compound  space group  system  expt.  functional  remark  result
beryllium cadmium sulfide BeCd₃S₄  P4̄3m  -  -  PBEsol  -  mean electronic relative permittivity 6.146; long-wavelength refractive index (mean over directions) 2.479; birefringence (extraordinary less ordinary index) 0.000
titanium cobalt germanide TiCoGe  P6̄2m  +2.4% equibiaxial strain in (0001)  -  BEEF-vdW  -  spin polarisation near the Fermi level 7.54 %; largest spin moment on one atom 0.529 μB; energy relative to the unstrained cell 7.595 meV/atom; mean in-plane stress, positive in tension 3.619 GPa
ordered InAs₀.₂₅P₀.₇₅  Pm3̄m  -  -  GFN1-xTB (tight binding)  -  bulk modulus 97 GPa
zinc-blende boron monophosphide  -  -  band gap = 2.0 eV (zinc blende)  GW (G₀W₀@HSE06)  -  computed band gap 2.26 eV
CsKAsF₆  P3m1  -  -  SevenNet-0 (machine-learned potential)  -  elastic constant C44 5.83 GPa; Poisson's ratio (Hill average) 0.285; longitudinal speed of sound in a polycrystal 2.608 km/s; transverse speed of sound in a polycrystal 1.430 km/s; elastic Debye temperature 177.2 K
Na2Fe2OSe2  I4/mmm  -  ordered moment = 3 μB (powder, for Fe, 57Fe Mössbauer hyperfine field extrapolated to 0 K)  LDA  -  density of states within about 0.2 eV of the Fermi level 0.799 states/eV per atom; spin polarisation near the Fermi level -44.64 %; largest spin moment on one atom 3.196 μB
hafnium iridium bismuth antimonide Hf₂Ir₂BiSb  P4̄m2  -  -  r²SCAN  -  volume 21.4 Å³/atom
Sr-Ag-Ga compound SrAgGa  Imm2  -  -  PBEsol  -  bulk modulus 51 GPa
BaIn₂TeSe₃  C2  (100)-plane biaxial strain: -3%, cell clamped out of plane  -  r²SCAN  -  static permittivity 11.0
Ag₃SbO₄  P4̄3n  -  -  TM  -  volume 15.1 Å³/atom
Mo-Co compound MoCo  P4/mmm  -  -  r²SCAN  -  volume 12.7 Å³/atom
In₄AlP₄Sb  Imm2  -  -  PET-OMAD-S (machine-learned potential)  -  energy of formation -0.21 eV/atom
Mg-Rh-Ga compound Mg₃RhGa₂  Immm  under uniaxial strain of +2% in the [100] direction  -  HSEsol  doubtful: it relaxed to a cell whose proportions differ from the given one's by over 8%  computed band gap 0.00 eV
Ta4W  R-3m  -3% uniaxial strain along [11-20]  -  PBEsol  doubtful  energy relative to the unstrained cell 9.656 meV/atom
full-Heusler MnCo₂Si  -  (110)-plane biaxial strain: +4.5%, cell clamped out of plane  -  MACE-MPA-0 (machine-learned potential)  without LO-TO splitting  top optical phonon 297 cm-1
LiLaNBr  R3m  -  -  RPA@r2SCAN  doubtful: it includes the strain energy of another functional's geometry  energy of formation -1.49 eV/atom